With r²SCAN+D3(BJ)-ATM+SOC, we obtain for the (001) surface of AgCu3 (space group Imma) (14.8 Å film) a work function φ of 4.48 eV.

Calculations on substitutional Cu on the Zn site in a sheet of ZnIn₂Se₄ (zinc indium selenide) (1 out of 4) with r2SCAN meta-GGA yield an energy of substitution of 1.63 eV.

Calculations on a (100)-cut slab of MgSnN₂ (magnesium tin nitride) (approximately 9 Å in thickness, {10-10}-oriented in the parent hexagonal frame, germanium in place of the outermost tin) with DFT (PBEsol) yield a computed smallest direct gap of 0.867 eV.

Calculations on SnZnTe2 (space group P63mc) with rVV10 yield a mean atomic volume of 34.6 Å3/atom.

Calculations on neutral Cu on the In site in hexagonal CuIn (space group P6₃/mmc) (24-atom simulation cell) with optB88-vdW yield a mean density of states in a window of roughly ±0.4 eV centred on EF of 0.348 states/eV per atom.

Calculations on orthorhombic nickel germanide with r2SCAN meta-GGA yield a mean atomic volume of 13.3 Å3/atom. As measured, NiGe (Pnma) has a volume of 13.40 Å³/atom (diffraction).

Calculations on MnAuO3 (space group P21/m) with DFT (PBEsol) (remark: not the ground state) yield a VRH shear modulus G of 39.81 GPa, a VRH Young's modulus of 103.9 GPa, a maximum spin magnetic moment on a single atom of 3.145 μB, a Poisson's ratio from the Hill-averaged bulk and shear moduli of 0.304, a polycrystalline longitudinal sound velocity of 4.256 km s⁻¹ and an isotropic aggregate VS of 2.257 km s⁻¹.

Calculations on a neutral Ga interstitial in tetragonal Sr₂AgGa₃Ge₄ (space group P4̄m2) (30-atom cell, chemical potentials of the pure elements) with r2SCAN meta-GGA yield a formation energy of 1.69 eV.

With r2SCAN meta-GGA, we obtain for the (101̄0) surface of hexagonal PdWP₂ (space group P6₃/mmc) (11.8 Å slab) a work function φ of 4.86 eV.

With MS-B86bl, we obtain for monoclinic ordered Hf₀.₂₅Zr₀.₂₅Ti₀.₅Te₂ (space group C2/m) (remark: doubtful: it includes the strain energy of another functional's geometry) an enthalpy of mixing ΔH_mix from the P2/m end members ZrTiTe₄ and HfTiTe₄ of 0.070 meV atom⁻¹.

Calculations on the (10-10) surface of Zr3Rh2AuAl3 (space group P-62m) (18.8 Å film) with r2SCAN meta-GGA yield a mean density of states in a window of roughly ±0.2 eV centred on EF of 0.499 states/eV per atom.

Calculations on tetragonal Ti₈CN₄ (space group P4̄m2) with DFT (PBEsol) yield a mean density of states in a window of roughly ±0.4 eV centred on EF of 0.524 states/eV per atom.

With r2SCAN meta-GGA, we obtain for a neutral Se vacancy (next to 2 Mo and 1 Nb) in a sheet of NbMoSe₄ (36-atom simulation cell) a work function φ of 5.46 eV.

With r²SCAN+D3(BJ), we obtain for Hg substituting for Ga (site 2 of 2) in In2Ga3Sb5 (space group F222) (1 in 9) an energy of substitution of 0.96 eV.

Calculations on the (100) surface of tetragonal ordered Sr₀.₅Ca₀.₅Te₂ (space group P4/nbm) (3.4 Å slab) with sX-LDA yield a computed Eg of 1.12 eV.

Calculations on a (100)-cut slab of IrSn₄ (~13 Å thick) with DFT (PBEsol) yield a work function φ of 4.24 eV.